Simulation summary

At the PBE level, Al₈NiLa₂ [P4/mmm] shows a lattice constant a of 4.368 Å, a lattice constant c of 11.52 Å, a density of 4.174 g/cm³, a mean distance to the nearest neighbour of 2.831 Å, a shortest distance from Al to its first shell of neighbours of 2.550 Å and a longest distance from Al to its first shell of neighbours of 3.214 Å.
According to LDA, 2H-tungsten ditelluride has a volume of 24.3 Å³ per atom.
According to PBE, vanadium nitride [P6₃mc] (on the lattice of MoN) has a density of states within about 0.4 eV of the Fermi level of 0.583 states/eV per atom.
According to r2SCAN+D3(BJ), Ge2S3Se [P3m1] (remark: doubtful: the cell is unstable against strain in DFT) has a bulk modulus of 42 GPa.
According to r2SCAN, Pd2As [Cmc21] (-1.5% biaxial strain in the (001) plane) has a lattice constant a of 3.354 Å, a lattice constant b of 16.63 Å, a lattice constant c of 6.669 Å, a density of 10.28 g/cm³, a mean distance to the nearest neighbour of 2.532 Å and a shortest distance from As to its first shell of neighbours of 2.497 Å. Measurements on Pd2As (Cmc21) find a = 3.245, b = 16.844, c = 6.576 Å (diffraction, on the paper's own axes). Measurements on unstrained Pd2As (palladoarsenide, P2/m) find a density of 10.4 g/cm³.
According to PET-OMat-S (machine-learned potential), ZrTi2NiSi4 [Pm] has a volume of 15.0 Å³ per atom.
According to PBE, Nb₄Ta₂CN₂ [C2] (-0.5% uniaxial strain along [001]) has a density of states within about 0.2 eV of the Fermi level of 0.333 states/eV per atom, an energy relative to the unstrained cell of 0.421 meV/atom and a uniaxial stress, positive in tension of -1.787 GPa.
At the PBEsol level, CsBr [P63/mmc] shows a formation energy of -1.87 eV per atom. In experiments on CsBr (Pm-3m), the formation enthalpy is -97.5 kcal/mol, or -2.11 eV/atom (single crystal, 298 K).
According to PBE, antifluorite Rb2Se [Fm-3m] (+0.8% biaxial strain in the (110) plane) has a volume of 45.0 Å³ per atom. Measurements on unstrained Rb2Se (Fm-3m) find a volume of 42.97 Å³/atom (diffraction).
At the PBEsol level, Pt₃PdSiGe₃ [Pm] shows a density of states within about 0.2 eV of the Fermi level of 0.269 states/eV per atom.
According to r2SCAN, MoHf₃N₂ [Amm2] (+3.6% uniaxial strain along [001]) has a density of states within about 0.2 eV of the Fermi level of 0.518 states/eV per atom.
At the WC level, TiHfSn₂O₆ [Fm3̄m] shows a theoretical smallest direct gap of 1.720 eV.